Formula, Space group, System, Method, Remark, Result, lab value
ZnRh₂Zr, "Fm3̄m, No. 225", -, PBEsol+DMFT, -, computed E_gap 0.00 eV, -
HfSnSe4, P-1, -, LDA, -, density of states N(E) averaged over approximately EF ± 0.4 eV 0.313 states/eV per atom, -
InFeBa₂O₆, "Fm3̄m, No. 225", -, r2SCAN, not the ground state, net spin moment 0.31 Bohr magnetons per atom, -
ZnCdCa₂O₄, "I4̄2m, No. 121", -, LDA, -, effective mass of electrons 0.30 mₑ, -
Pd₂TiO₆, "P3̄1m, No. 162", -, MACE-MPA-0 (machine-learned potential), -, compression modulus 191 GPa, -
PdNaRbC₂, "P3m1, No. 156", -, PBEsol, -, "computed direct gap Eg,dir 1.146 eV", -
BaS₃ (barium trisulfide), "Aea2, No. 41", +1.2% [010] uniaxial strain, r2SCAN, -, computed E_gap 1.40 eV, "BaS3 (P-421m): band gap 2.51 eV (nanostructure, diffuse reflectance)"
Li₃Cl₂At, "Imm2, No. 44", -, PET-MAD-S 1.6 (machine-learned potential), -, softest optical mode frequency at q = 0 (negative if unstable) 63.39 1/cm, -
Mn3NiN, P-4m2, -, HSE06, -, net spin moment 0.00 Bohr magnetons per atom, -
chalcopyrite silver indium telluride, -, at 2 GPa, PET-MAD-S 1.6 (machine-learned potential), -, softest optical mode frequency at q = 0 (negative if unstable) 12.71 1/cm, -
In₄TlBr₅, "Immm, No. 71", -, PET-MAD-S 1.6 (machine-learned potential), -, frequency of the highest optical mode at Γ in the computed cell 109.1 1/cm, -
Mo₂ZrSiC₄, "P3m1, No. 156", -, LDA, -, density of states N(E) averaged over approximately EF ± 0.2 eV 0.347 states/eV per atom, -
Ba2MgSeO6, Fm-3m, -, HSE06, -, isotropic Poisson ratio (VRH) 0.251; polycrystalline longitudinal elastic wave velocity vl 6.081 km/s; transverse elastic wave velocity in the polycrystal 3.506 km/s; Debye temperature (elastic) 499.0 K, -
HgCd₂S₂Te, "P3m1, No. 156", -, Stillinger-Weber (force field), -, compression modulus 54 GPa, -
GaAuMg, "F4̄3m, No. 216", -, PET-OMAD-S (machine-learned potential), -, atomic volume 19.7 Å3/atom, "GaAuMg (P-62m): volume 17.62 Å³/atom (296 K, diffraction)"
V2Ga, I4/mmm, -, PET-MAD-S 1.6 (machine-learned potential), -, Hill-averaged shear modulus GH 55.71 GPa; aggregate Young's modulus Y (VRH) 148.8 GPa; elastic modulus C11 185.6 GPa; elastic modulus C12 151.1 GPa; elastic modulus C13 119.6 GPa; elastic modulus C33 202.9 GPa, -
Ga₃PdSr₂, "Pmm2, No. 25", -, PBEsol, doubtful: it relaxed to a cell whose proportions differ from the given one's by over 8%, E_f -0.56 eV atom⁻¹, -
Au2AgZn, P4/mmm, at 6 GPa, AM05, -, computed E_gap 0.00 eV, -
AuPt₇, "Fm3̄m, No. 225", -, PET-OMat-S (machine-learned potential), -, polycrystalline longitudinal elastic wave velocity vl 3.783 km/s; transverse elastic wave velocity in the polycrystal 1.469 km/s; Debye temperature (elastic) 197.5 K, -
Cd₄SnS₂Te₃, "R3m, No. 160", -, TASK, -, "computed direct gap Eg,dir 1.362 eV", -
K2ZnGeCl6, R3, -, MS-B86bl, -, atomic volume 38.3 Å3/atom, -
In4GaAs5, Imm2, -3% uniaxial strain along [100], r2SCAN, without LO-TO splitting, highest Γ-point phonon frequency 249 1/cm, "unstrained In0.8Ga0.2As (alloy, F-43m): highest zone-centre phonon 250 cm⁻¹ (far-infrared reflectivity)"
Al₃GaBAs₅, "R3m, No. 160", "biaxial ε∥ = +1.5%, (0001) plane", r2SCAN+SOC, -, "computed direct gap Eg,dir 0.301 eV", -
BiSeI, C2/m, -, PET-OMAD-S+D3(BJ) (machine-learned potential), -, Hill-averaged shear modulus GH 15.58 GPa; aggregate Young's modulus Y (VRH) 40.25 GPa; isotropic Poisson ratio (VRH) 0.292, -
chalcopyrite silver aluminum sulfide, "I4̄2d, No. 122", +2% axial strain along [001] at fixed cross-section, PBEsol, -, softest optical mode frequency at q = 0 (negative if unstable) 39.28 1/cm; mean electronic dielectric constant ε∞ 6.121; mean long-wavelength refractive index 2.474; optical anisotropy Δn (ne − no) -0.051, "unstrained AgAlS2 (chalcopyrite, I-42d): refractive index 2.3"
Zn₅CdMgSe₇, "R3m, No. 160", -, r2SCAN+D3(BJ), -, atomic volume 23.6 Å3/atom, -
Mg2Cd2Zn2SeS5, P1, -, HSE06, -, effective mass of electrons 0.21 mₑ, -
Cr₄NbTi, "F4̄3m, No. 216", -, r2SCAN, -, computed E_gap 0.00 eV, -
TiSn₂O₄, "P3̄m1, No. 164", -, MACE-MPA-0 (machine-learned potential), -, elastic modulus C44 23.14 GPa; isotropic Poisson ratio (VRH) 0.361; polycrystalline longitudinal elastic wave velocity vl 4.373 km/s; transverse elastic wave velocity in the polycrystal 2.037 km/s; Debye temperature (elastic) 264.2 K, -
ZnMgTlBO₃Br₂, "R3, No. 146", -, LDA+U, -, effective mass of electrons 0.54 mₑ, -
Sn₂ZnCa₃, "P4/mmm, No. 123", -, r2SCAN, -, atomic volume 26.9 Å3/atom, -
monoclinic hafnium molybdate, "C2/c, No. 15", -1.5% [100] uniaxial strain, PBEsol, without LO-TO splitting, highest Γ-point phonon frequency 1008 1/cm, -